Calculated properties

Formula	Symmetry	System	Method	Remark	Result	observed
Al1 Ga1 In1 P3	Imm2, #44	under biaxial strain of +3% in the (001) plane	DFT (PBEsol)	doubtful	static εr 13.0	-
In3AlP3Sb	Amm2	-	LAK	-	mean density of states in a window of roughly ±0.2 eV centred on EF 0.356 states/eV per atom	-
ordered Sn0.125Ge0.75Si0.125	R3m, #160	-	GFN1-xTB (tight binding)	-	mean density of states in a window of roughly ±0.2 eV centred on EF 0.046 states/eV per atom	-
Fe2 Ni1 Pt1	Pmmm, #47	(010) in-plane biaxial strain of +1.6%, no out-of-plane cell relaxation	DFT (PBEsol)	-	average nearest-neighbor distance 2.513 angstrom; shortest Pt–neighbor distance in the first coordination shell 2.615 angstrom; longest Pt bond length in the first coordination shell 2.651 angstrom	-
S2 W1	-	atomically thin sheet, biaxial in-plane strain ε = +1%	revPBE	-	theoretical direct band gap 1.641 eV	-
Co1 Fe2 Pd1	P4/mmm, #123	-	DFT (PBE)	-	mean density of states in a window of roughly ±0.2 eV centred on EF 0.944 states/eV per atom; Fermi-surface average of vF 3.671 10⁵ m/s; spin polarisation of the electronic states near the Fermi level -64.46 %; maximum atom-resolved spin moment 2.742 μB	-
Ga1 O3 Sc1	C2/m, #12	at the lattice parameters of LuGaO3	DFT (PBE)	-	CBM effective mass 0.42 m_e	-
GeMoAs2F4	Amm2	-	HSE06 hybrid DFT	-	theoretical band-gap energy 1.52 eV	-
S4 Sn1 Ta1	P2/m, #10	at the lattice parameters of TaSnSe4	r²SCAN+D3(BJ)	-	theoretical band-gap energy 0.00 eV	-
Ag1 K5 S3	P-62m, #189	at the lattice parameters of K5AgSe3	r²SCAN+rVV10	doubtful	directionally averaged hole effective mass (harmonic mean) 4.707 m_e	-
Ag2 Cl6 Li1 Sc1	Fm-3m, #225	under 6 GPa pressure	AM05	-	directionally averaged hole effective mass (harmonic mean) 1.169 m_e	-
Al2 Cu1 Ni1	Imm2, #44	-	PET-MAD-S 1.6 (machine-learned potential)	-	V/N 12.7 Å^3/atom	-
Al1 La1 O6 Y2	P3m1, #156	-	SevenNet-l3i5 (machine-learned potential)	without LO-TO splitting	maximum zone-center phonon frequency (no LO-TO splitting) 655 cm^-1	-
monoclinic HfO2	P2_1/c, #14	ε_[001] = -3%, uniaxial	HSE06@PBE	-	theoretical band-gap energy 6.13 eV	unstrained HfO2 (P21/c): band gap 5.9 eV
Cd1 Mn2 O3	C2/m, #12	ferromagnetic order	DFT (PBEsol)	-	ΔEf -1.15 eV per atom	-
beta-InSe	P6_3/mmc, #194	-	B3LYP	-	theoretical band-gap energy 1.44 eV	band gap 1.28 eV